[GGA-PBEsol] Ta2W2Ru (I4/mmm), Fe substituting for Ru, 1 in 5: electronic density of states near the Fermi level (within about 0.4 eV) = 0.588 states/eV per atom, spin polarization around the Fermi energy = 8.17 %, total spin moment ms of the cell = 1.76 Bohr magnetons, largest atomic spin magnetic moment = 1.714 Bohr magnetons
[r²SCAN] Ni5ZnP (nickel zinc phosphide) (P4/mmm, #123): electronic density of states near the Fermi level (within about 0.4 eV) = 0.912 states/eV per atom
[r²SCAN] KNbO3 (potassium niobium oxide) (P4mm, #99), S atom occupying an O lattice site (next to 2 Nb), 1 in 24: substitutional energy = 4.21 eV
[SevenNet-0 (machine-learned potential)] Mg4Cd6Se3STe6 (C2, #5): cell volume per atom = 32.5 Å³ per atom
[r2SCAN+SOC] intermetallic La3Au4Sn2(010) surface (C2/m, #12), 9.4 Å film (remark: doubtful: it includes the strain energy of another functional's geometry): γ_surf = 1.12 J/m2
[GGA-PBEsol] Ag2SiTeSe2 (Imm2): enthalpy of mixing ΔH_mix from the Imm2 end members Ag2SiTe3 and Ag2SiSe3 = -15.55 meV atom⁻¹
[HSE06@PBE] BaS2 (barium sulfide) (C2/c, #15): theoretical widest band gap in the vicinity of the Fermi level = 2.724 eV, theoretical E_LUMO − E_HOMO = 2.724 eV [lab value: BaS2 (C2/c): band gap = 2.72 eV (nanostructure, diffuse reflectance)]
[PBE0] ordered GaP0.75Sb0.25 (P3m1, #156): theoretical widest band gap in the vicinity of the Fermi level = 0.848 eV, theoretical E_LUMO − E_HOMO = 0.848 eV
[AM05] intermetallic Ti3In(110) surface (Fm-3m, #225), 4.6 Å film (remark: doubtful: the cells may differ in a second way, such as a distortion that only some of them made, so their differences needn't come from the stated change): work function = 3.54 eV
[B3LYP] RbMnO6I (P312, #149): theoretical widest band gap in the vicinity of the Fermi level = 3.551 eV, theoretical E_LUMO − E_HOMO = 3.551 eV, largest atomic spin magnetic moment = 2.856 Bohr magnetons
[MS-PBEl] RhPd2Cu5 (I4/mmm), (100) surface, 9.5 Å film (remark: doubtful: it includes the strain energy of another functional's geometry): γ_surf = 1.71 J/m2
[HISS] ordered GaAs0.5Sb0.5(100) surface (Pmn21, #31), 4.2 Å film: electron affinity = 3.63 eV